Simulation summary

Task: estimate the GGA-PBE result for Sr2CdAlBi4 in I-4m2, No. 119.
Answer: density 7.563 g/cm³, mean distance to the nearest neighbour 3.242 Å, lattice constant a 4.803 Å and mean distance from the Al site to its 12 nearest neighbours 3.405 Å

Q: What does r²SCAN give for NbTi3O8 in Cm, No. 8?
A: The density of states within about 0.4 eV of the Fermi level is 0.339 states/eV per atom.

Q: What does GGA-PBE give for MnP2FeO6 in R3, No. 146 ((0001) biaxial strain, ε = -0.5%)?
A: The strain normal to the (0001) plane is 0.129 %.

Q: What does GGA-PBEsol give for cubic K2Sn2O3?
A: The volume is 21 Å³/atom.
When K2Sn2O3 (R-3m) is measured, the volume is 21.28 Å³/atom (diffraction).

Task: estimate the PBE+U result for Mg2Co2ZnO5 in P1, No. 1.
Answer: net magnetic moment 0.0 μB/atom

Task: estimate the HSE06@PBE result for rock-salt BaO in Fm-3m.
Answer: calculated band gap 3.5 eV
In the lab, it shows a band gap of 3.98 eV (NaCl structure, 2 K, direct, at X).

Q: What does RPBE give for MnAs2O6 in P-31m, No. 162?
A: The net magnetic moment is 0.6 μB/atom.

Q: What does PBE0@PBE give for cubic sodium tantalate in Pm-3m, No. 221 (shear strain of +1.5% between the [110] and [001] directions)?
A: The calculated smallest direct gap is 5.494 eV.
In experiments on unstrained NaTaO3 (perovskite, Pnma), the band gap is 4.0 eV (approximate).